compound & space group & system & method & remark & result & measured \\
\hline
NiPt5GaAl & P4/mmm & (112) surface & r²SCAN & on (112), O next to Al, H to Pt & H2O dissociation barrier relative to the adsorbed molecule at the r2SCAN level 0.47 eV; r2SCAN transition-state energy for H2O dissociation -0.15 eV; adsorption energy ΔE_ads of H2O dissociated into neighboring fragments, calculated with r2SCAN -0.91 eV & - \\
NaSi6N4 & Cc & - & r²SCAN & - & modulus of rigidity 89 GPa; elastic modulus (E) 220 GPa & - \\
Mn2SnO6(10-11) & P-31m & - & HSE06, as a correction to r2SCAN+rVV10 & - & HSE06 ionization potential 8.52 eV; EA (HSE06, most stable surface) 5.44 eV & - \\
Pd2AgHg & Amm2 & - & r²SCAN & - & total magnetic moment per atom 0.00 μB per atom & - \\
LiTaWO6 & R3 & - & r²SCAN & - & volume 11.6 Å^3/atom & - \\
Zn2Mo3O8 & P6_3mc & - & r2SCAN+rVV10 & - & ΔE_f -2.04 eV atom⁻¹ & - \\
ordered In0.8Ga0.2As & R3m & - & HSEsol & - & calculated smallest direct gap 0.35 eV; calculated electronic band gap E_g with SOC included 0.22 eV; mass density 5.65 g/cm3 & In0.8Ga0.2As (alloy, zinc blende, F-43m): band gap = 0.55 eV (film, 77 K, photoluminescence) \\
Hf4Zr2TlPbB10 & P3m1 & - & r²SCAN & - & volume 12.4 Å^3/atom & - \\
Cd2In2Te5 & C2 & - & r²SCAN & - & r2SCAN high-frequency relative permittivity 8.30 & - \\
Pb4Ho3InO14 & R-3m & - & r²SCAN & - & ΔE_f -2.04 eV atom⁻¹ & - \\
Nb2O5 & P21212 & - & r²SCAN & - & mass density 5.07 g/cm3; signed distance to the hull of all other phases (positive above) 36 meV atom⁻¹; cohesive energy 6.72 eV atom⁻¹ & Nb2O5 (phase not stated): density = 4.7 g/cm³, cohesive energy = 6.79 eV per atom \\
Pt4Cu3 & R-3m & - & r²SCAN & - & total magnetic moment per atom 0.00 μB per atom & - \\